First-principles data

BiGa$_3$InSb$_3$ (R3m) by r2SCAN => K$_0$ 47 GPa
alpha-trimagnesium dibismuthide by r2SCAN => K$_0$ 41 GPa [experimental value: bulk modulus 38.4 GPa (resonant ultrasound spectroscopy)]
InMgSbTe (R3m) by r2SCAN+rVV10 => K$_0$ 42 GPa
magnesium molybdate (F$\bar{4}$3m) by r2SCAN => K$_0$ 49 GPa
CdBiSiS$_4$ (P4/nnc) by r2SCAN => K$_0$ 24 GPa
Tb5YN4 (P-3m1) by r2SCAN => K$_0$ 101 GPa
Ti$_5$ON$_4$ (P6$_3$/mmc) by r2SCAN => K$_0$ 279 GPa
Mg$_4$Li$_4$Rb$_3$H$_5$F$_{10}$ (Amm2) by r2SCAN+rVV10 => K$_0$ 60 GPa
AuRa$_2$As (Fm$\bar{3}$m) by r2SCAN+rVV10 => K$_0$ 38 GPa
Ga$_6$ZnSiAs$_8$ (F$\bar{4}$3m) by r2SCAN => K$_0$ 72 GPa
VAl$_2$BaO$_6$ (Cmc2$_1$) by r2SCAN+U => K$_0$ 116 GPa
PbIn (P6$_3$/mmc) by r2SCAN => K$_0$ 43 GPa
NiSr$_2$O$_3$ (Immm) by r2SCAN => K$_0$ 116 GPa
Ga$_4$ZnFe$_2$Ge (Pnnm) by r2SCAN => K$_0$ 117 GPa
Ru$_7$Ti$_4$As$_6$ (Im$\bar{3}$m) by r2SCAN => K$_0$ 209 GPa
Nb5GeSb2 (I4/mcm) by r2SCAN+rVV10 => K$_0$ 181 GPa